DFT results

PBEsol gives Sn<sub>2</sub>Ge<sub>4</sub>SiC in Fmm2 (+1.6% axial strain in the [001] direction) a lowest ω<sub>opt</sub>(Γ) (< 0 if imaginary) of 70.24 1/cm.

PET-OMAD-S (machine-learned potential) predicts that the strontium aluminum phosphide SrAl<sub>2</sub>P<sub>2</sub> in P6<sub>3</sub>/mmc has an average volume per atom of 22.3 Å³ per atom.

r2SCAN+rVV10 gives MoRu<sub>3</sub> intermetallic in P6<sub>3</sub>/mmc an average volume per atom of 13.9 Å³ per atom.

vdW-DF3-opt1 predicts that the calcium thallium iodide CaTlI<sub>3</sub> in P2<sub>1</sub>/m has an average volume per atom of 39.9 Å³ per atom.

EV93 predicts that ordered MgSe<sub>0.75</sub>Te<sub>0.25</sub> in Cm has a conduction-band effective mass of 0.25 m₀.

B1WC predicts that ordered Ga<sub>0.75</sub>Al<sub>0.25</sub>N in I-42m (-4.5% [001] uniaxial strain, lateral dimensions fixed) has a calculated E<sub>g</sub>^dir of 3.781 eV. When Ga0.75Al0.25N (alloy, P63mc) is measured, the band gap is 3.95 eV (film, 106 nm, 300 K, spectroscopic ellipsometry).

LAK predicts that ordered Ga<sub>0.75</sub>Al<sub>0.25</sub>P in Pmm2 has a calculated bandgap energy of 2.30 eV.

MS-B86bl gives Mg<sub>4</sub>Zn<sub>3</sub>Ga intermetallic in P4/mmm a near-Fermi-level density of states (DOS, window half-width ≈ 0.2 eV) of 0.323 states/eV per atom.

rVV10 predicts that Ga<sub>4</sub>Al<sub>2</sub>P<sub>3</sub>As<sub>3</sub> in P-4m2 (+3% axial strain in the [100] direction) has a calculated bandgap energy of 1.01 eV.

LDA predicts that V<sub>5</sub>Ni intermetallic in P2/m has an average volume per atom of 12.1 Å³ per atom.

PBEsol gives the sodium magnesium titanium telluride Na<sub>2</sub>MgTiTe<sub>4</sub> in P2/m a ΔE<sub>f</sub> of -0.79 eV/atom.

HSE06+BSE gives LiF in P63/mmc an exciton binding energy (lowest direct state) of 2.222 eV, a photon energy of the first optically allowed exciton resonance of 7.658 eV and a 589 nm refractive index with excitonic contributions included of 1.432. Experimentally, LiF (Fm-3m) has an exciton binding energy of 1800 meV and a refractive index of 1.38 (at 2000 nm, 298 K).

r2SCAN predicts that the vanadium molybdenum silicide V<sub>2</sub>MoSi<sub>2</sub> in P4/mbm has a ρ of 6.294 g/cm^3, an average nearest-neighbor distance ⟨d<sub>NN</sub>⟩ of 2.432 Å, a unit cell dimension a of 6.435 Å, a cell parameter along the c axis of 3.236 Å and an average of the 4 shortest interatomic distances from the Mo site of 2.523 Å.

PBEsol gives SrZn2O3 in Immm a static relative permittivity of 25.9.

r2SCAN predicts that Pd<sub>4</sub>Au<sub>3</sub>Al intermetallic in I4/mmm (at the lattice parameters of Pd<sub>4</sub>Zn<sub>3</sub>Al) has an average nearest-neighbor distance ⟨d<sub>NN</sub>⟩ of 2.613 Å and an average of the 14 shortest interatomic distances from the Au site of 2.813 Å.

r2SCAN gives reidite (ZrSiO<sub>4</sub>) in I4<sub>1</sub>/a ((001) biaxial strain, ε = +2.4%) a lowest ω<sub>opt</sub>(Γ) (< 0 if imaginary) of 194.8 1/cm.

HSE06 gives CoSnO3 in R-3 (remark: without LO-TO splitting) a maximum zone-center phonon frequency (no LO-TO splitting) of 643 1/cm.

PBEsol gives AlGaTe3 in Cc (+2% biaxial strain in the (100) plane, other dimensions held) a calculated bandgap energy of 0.41 eV.

r2SCAN+SOC predicts that NiAs-type CrS in P63/mmc (on the lattice of NbS) has a calculated bandgap energy of 0.00 eV.

r2SCAN+SOC predicts that InAl<sub>3</sub>N<sub>2</sub>P<sub>2</sub> in Cm (at the lattice parameters of InAl<sub>3</sub>N<sub>2</sub>As<sub>2</sub>) has a near-Fermi-level density of states (DOS, window half-width ≈ 0.2 eV) of 0.042 states/eV per atom.

r2SCAN predicts that TiAl<sub>6</sub> intermetallic in C2/m has a ρ of 3.079 g/cm^3, an average nearest-neighbor distance ⟨d<sub>NN</sub>⟩ of 2.764 Å, a unit cell dimension a of 9.563 Å, a b-axis lattice constant of 2.838 Å, a cell parameter along the c axis of 8.425 Å and a conventional unit-cell parameter β of 98.22 deg.

vdW-DF3-opt2 gives GaB<sub>2</sub>P<sub>3</sub> in P3m1 a Hill-averaged shear modulus G<sub>H</sub> of 97.66 GPa, a Young's modulus E in the Hill approximation of 231.3 GPa, a C<sub>11</sub> of 251.3 GPa, a C<sub>12</sub> of 49.18 GPa, a C<sub>13</sub> of 46.72 GPa and a C<sub>33</sub> of 315.0 GPa.

vdW-DF predicts that the magnesium silver tin sulfide MgAg<sub>2</sub>SnS<sub>4</sub> in I-42m (remark: doubtful: it includes the strain energy of another functional's geometry) has a ΔE<sub>f</sub> of -0.69 eV/atom.

r2SCAN predicts that ZrPdAuZn intermetallic in F-43m has a ρ of 11.20 g/cm^3, an average nearest-neighbor distance ⟨d<sub>NN</sub>⟩ of 2.808 Å, a unit cell dimension a of 6.486 Å and an average of the 12 shortest interatomic distances from the Pd site of 2.953 Å.

PBEsol predicts that TlMgScI<sub>2</sub>Br<sub>4</sub> in C2 (remark: without LO-TO splitting) has a maximum zone-center phonon frequency (no LO-TO splitting) of 269 1/cm.

HSE06 predicts that ε-Co<sub>3</sub>N (-0.75% axial strain in the [0001] direction) has a near-Fermi-level density of states (DOS, window half-width ≈ 0.2 eV) of 0.219 states/eV per atom, a spin polarisation in the vicinity of the Fermi level of -82.91 % and a largest on-site spin moment of 2.145 μ_B.

r2SCAN+D3(BJ) predicts that As<sub>3</sub>PS<sub>6</sub> in Pm has a directionally averaged hole effective mass (harmonic mean) of 0.564 m₀.

r2SCAN gives the thallium gallium aluminum arsenide Tl<sub>2</sub>Ga<sub>2</sub>AlAs<sub>5</sub> in R3m a near-Fermi-level density of states (DOS, window half-width ≈ 0.2 eV) of 0.026 states/eV per atom.

optPBE-vdW gives NbMnFeSn intermetallic in F-43m a ΔE<sub>f</sub> of -0.07 eV/atom.

PBEsol gives Zr2SiP3 in P-4m2 a lowest ω<sub>opt</sub>(Γ) (< 0 if imaginary) of 97.55 1/cm.

PET-OMAD-S (machine-learned potential) predicts that the zinc indium tin nitride ZnIn<sub>2</sub>SnN<sub>4</sub> in I-4 (remark: without LO-TO splitting) has a maximum zone-center phonon frequency (no LO-TO splitting) of 604 1/cm.

PBEsol predicts that the hafnium vanadium tantalum carbide HfV<sub>2</sub>TaC<sub>4</sub> in Pmm2 (at the lattice parameters of TiV<sub>2</sub>TaC<sub>4</sub>) has a near-Fermi-level density of states (DOS, window half-width ≈ 0.2 eV) of 0.394 states/eV per atom.